Calculated properties

RaBa₂Po₃O₉ (P3̄m1, No. 164) was studied in DFT-HSE06, where its formation energy from the elements equals -1.72 eV per atom.
LiB₄N₄ (P6̄m2, No. 187) was studied in DFT-PBE, where its formation energy from the elements equals -0.96 eV per atom.
Within r2SCAN+D4, ZrTe₄Cl₄ (Cm, No. 8) is found to have a mass density of 4.42 g/cm3, an energy relative to competing phases of 149 meV/atom and a DOS at the Fermi level of 0.22 per eV per atom.
CaI₂ (P3̄m1, No. 164) was studied in DFT-PBE, where its total magnetic moment per atom equals 0.00 Bohr magnetons per atom.
Within r2SCAN+rVV10, Tl₂TeCl₆ (P2₁/c, No. 14) is found to have a total magnetic moment per atom of 0.00 Bohr magnetons per atom.
Within DFT-r2SCAN, Ca₃Y₂Ni₂ (P6̄m2, No. 187) is found to have a mean atomic volume of 31.6 Å^3/atom.
Be₅P₄N₁₀ (P4̄, No. 81) was studied in DFT-PBE, where its total magnetic moment per atom equals 0.00 Bohr magnetons per atom.
Within DFT-r2SCAN, SrY₂TiO₆ (P2₁, No. 4) is found to have a mass density of 5.22 g/cm3, an energy relative to competing phases of 78 meV/atom and a cohesion energy of 6.76 eV per atom.
LiEuBr3 (Pnma) was studied in DFT-r2SCAN (remark: the magnetic order is undecided), where its total magnetic moment per atom equals 1.40 Bohr magnetons per atom.
Within DFT-PBE, RbNaSiF6 (F-43m) is found to have a formation energy from the elements of -3.08 eV per atom.
Within DFT-r2SCAN, RuRh₄Ga₂As (Pbam, No. 55) is found to have a total magnetic moment per atom of 0.00 Bohr magnetons per atom.
Within DFT-PBE, wurtzite GaN is found to have a shear modulus G of 104 GPa and a Young's modulus (Y) of 260 GPa. As measured, it has a shear modulus of 123 GPa (isotropic average of measured elastic constants) and a Young's modulus of 308 GPa (single crystal).
Within DFT-r2SCAN, Hf₂MnFe₂Ga (Cmcm, No. 63) is found to have a site magnetic moment (max.) of 2.75 μB, a magnetization of 0.00 T, an abs(P(EF)) of 0.0 % and an E(lowest non-FM order) − E(FM) of -19 meV per magnetic atom.
Within DFT-r2SCAN, Ag2TiIn (I4/mmm) is found to have an incompressibility of 103 GPa.
NaAlH₄ (Cmcm, No. 63) was studied in DFT-PBE, where its shear modulus G equals 6.7 GPa and its Young's modulus (Y) equals 16 GPa.
Within DFT-r2SCAN, LuCu₃BeS₄ (Cc, No. 9) is found to have a formation energy from the elements of -0.95 eV per atom.